Computed values

| Formula | Symmetry | Case | Method | Average volume per atom [A^3/atom] | experiment |
|---|---|---|---|---|---|
| NbRh | P2/m | - | SCAN | 16 | NbRh (P4/mmm): volume = 15.38 Å³/atom (diffraction) |
| CaNiO2 | P4/mmm | - | r2SCAN | 11 | - |
| cesium manganese trichloride (CsMnCl3) | Pm-3m | (001) in-plane biaxial strain of -3% | PBEsol | 24 | unstrained CsMnCl3 (R3m): volume = 28.11 Å³/atom (diffraction) |
| In4BiS3 | I4/mmm | at 1.5 GPa | HSE06 | 24 | - |
| SrAuGe2 | Cmcm | +1% biaxial strain in the (001) plane | PBEsol | 23 | - |
| Mo16AgAu | C2/m | - | PBEsol | 16 | - |
| RbAu2PSe4 | I222 | - | PBEsol | 28 | - |
| YGe2 | I4/mmm | - | optPBE-vdW | 22 | - |
| Ti3Ni4Ge4 | Immm | (001) in-plane biaxial strain of +0.5% | PET-OMat-S (machine-learned potential) | 14 | - |
| V3Mn5Co3Zn | P3m1 | - | SevenNet-l3i5 (machine-learned potential) | 12 | - |
| ZrSiC2 | P3m1 | - | PBEsol | 13 | - |
| BaYPdNiO5 | P4mm | at 7.5 GPa | MACE-MPA-0 (machine-learned potential) | 13 | - |